DFT results

At the r2SCAN meta-GGA level, Ba3Sr2CaPd3Ag3 (space group C2) (+2% biaxial strain in the (100) plane) shows a volume of 31.4 Å³ per atom.

At the SevenNet-l3i5 (machine-learned potential) level, Si₃C₂Ge (space group Cm) ((001) in-plane biaxial strain of +1.5%, no out-of-plane cell relaxation) shows an energy relative to the unstrained cell of 4.909 meV/atom and a mean in-plane stress, positive in tension of 3.730 GPa.

According to r2SCAN meta-GGA, magnesium methanide (space group Fm3̄m) (uniaxially strained by -1% along [111]) has a volume of 13.2 Å³ per atom.

At the GGA-PBEsol level, HfTi₃O₈ (space group Cm) (+1% equibiaxial strain in (001)) shows a mean electron mass of 0.69 electron masses.

According to DFT-LDA, C8H6CrSe4 (space group P-1) has a volume of 14.2 Å³ per atom.

At the GGA-PBEsol level, HfZrVSe₆ (space group P3m1) shows a density of 6.611 g/cm³, a mean distance to the nearest neighbour of 2.677 Å, a lattice constant a of 4.162 Å, a lattice constant c of 13.30 Å and a mean distance from the V site to its 6 nearest neighbours of 2.589 Å.

According to r2SCAN meta-GGA, Co₅WSi₄ (space group P4/mmm) has a density of states within about 0.2 eV of the Fermi level of 0.275 states/eV per atom, a spin polarisation near the Fermi level of 49.71 %, a shear modulus (Hill average) of 97.16 GPa, a Young's modulus (Hill average) of 258.1 GPa, an elastic constant C11 of 378.1 GPa and an elastic constant C12 of 164.7 GPa.

At the DFT-LDA level, Mn₃Al₂B₂ (space group Cmmm) (FM state) shows a net moment of 0.16 μB per atom.

At the GGA-PBEsol level, BeZn₃Se₄ (space group I4̄2m) shows a shear modulus (Hill average) of 33.34 GPa, a Young's modulus (Hill average) of 86.06 GPa, an elastic constant C11 of 97.45 GPa, an elastic constant C12 of 54.15 GPa and an elastic constant C13 of 54.00 GPa.

According to SG4, Hf₄N₃ (space group C2/m) (-2% equibiaxial strain in (001)) has a density of states within about 0.2 eV of the Fermi level of 0.319 states/eV per atom, an energy relative to the unstrained cell of 15.02 meV/atom and a mean in-plane stress, positive in tension of -9.575 GPa.

At the SCAN+rVV10 level, B2 NiMn (space group Pm3̄m) shows a density of states within about 0.2 eV of the Fermi level of 0.534 states/eV per atom, a mean Fermi velocity of 4.093 10⁵ m/s, a spin polarisation near the Fermi level of -40.26 % and a largest spin moment on one atom of 3.827 μB.

At the MACE-MPA-0 (machine-learned potential) level, TaFe₄Cd (space group F4̄3m) shows a volume of 13.6 Å³ per atom.

At the GGA-PBEsol level, TiNbMn₄ (space group P3̄m1) shows a density of states within about 0.4 eV of the Fermi level of 1.390 states/eV per atom.

At the r²SCAN+rVV10 level, C3H3BrN2O3 (space group P21/m) (+0.5% biaxial strain in the (100) plane) shows a computed smallest direct gap of 3.420 eV.

At the optB86b-vdW+SOC level, BaCeFe₂O₆ (space group P4/mmm) (remark: doubtful) shows a largest spin moment on one atom of 2.458 μB.

According to GGA-PBEsol, LiHg2GaSe4 (space group I-4) has a mean electron mass of 0.09 electron masses.

At the GGA-PBEsol level, HgCd₃S₃Te (space group R3m) shows a shear modulus (Hill average) of 15.05 GPa, a Young's modulus (Hill average) of 41.32 GPa, an elastic constant C11 of 79.44 GPa, an elastic constant C12 of 43.75 GPa, an elastic constant C13 of 39.04 GPa and an elastic constant C33 of 86.67 GPa.

According to GW (G0W0@r²SCAN), La₃NbO₇ (space group Pnma) (-1.2% equibiaxial strain in (100)) has a computed smallest direct gap of 4.706 eV.

According to GGA-PBEsol, Ti₂ZrTaW₄Si₄ (space group Amm2) has a density of states within about 0.4 eV of the Fermi level of 0.706 states/eV per atom, a shear modulus (Hill average) of 119.9 GPa, a Young's modulus (Hill average) of 305.1 GPa, a Poisson's ratio (Hill average) of 0.272, a longitudinal speed of sound in a polycrystal of 5.854 km/s and a transverse speed of sound in a polycrystal of 3.274 km/s.

According to GGA-PBEsol, TiNi₂Pt (space group P4/mmm) (+3% equibiaxial strain in (001)) has a volume of 12.8 Å³ per atom.

According to DFT-LDA, rubidium tetrafluoroaluminate (space group P4/mbm) has a volume of 12.9 Å³ per atom. Experimentally, it has a volume of 13.84 Å³/atom (diffraction).

According to rev-vdW-DF2, Fe₄CoGa₅ (space group P4/mmm) has a net moment of 0.22 μB per atom.

According to GGA-PBEsol, La₃Ga (space group P4/mmm) has a computed band gap of 0.00 eV. Measurements on La3Ga (phase not stated) find a band gap of 0 eV (a metal, no gap).

According to mBEEF, PbMnZnF₆ (space group P312) has a net moment of 0.56 μB per atom.

According to r2SCAN meta-GGA, Cd7HgS6Se2 (space group P3m1) has a volume of 26.4 Å³ per atom.

At the r2SCAN meta-GGA level, In₃Ga₄N₄As₃ (space group R3m) shows an energy of formation of -0.10 eV per atom.

At the MEAM (force field) level, Pt₄Ni₅ (space group I4/mmm) (+0.8% equibiaxial strain in (001)) shows a volume of 12.9 Å³ per atom.

According to r2SCAN meta-GGA, ScAg₃As₂O₈ (space group C2/m) has a computed smallest direct gap of 1.518 eV.

At the r²SCAN+D3(BJ) level, Sr₂HfIrO₆ (space group C2/m) shows a net moment of 0.10 μB per atom.

At the r2SCAN meta-GGA level, VW₂Si₆ (space group Immm) (uniaxially strained by +0.8% along [100]) shows a volume of 13.2 Å³ per atom.

At the r2SCAN meta-GGA level, RuPt₄NiSi₄ (space group Amm2) shows a density of states within about 0.2 eV of the Fermi level of 0.456 states/eV per atom.

According to SevenNet-0 (machine-learned potential), MgCdCu₄O₆ (space group Pmm2) has an energy of formation of -0.98 eV per atom.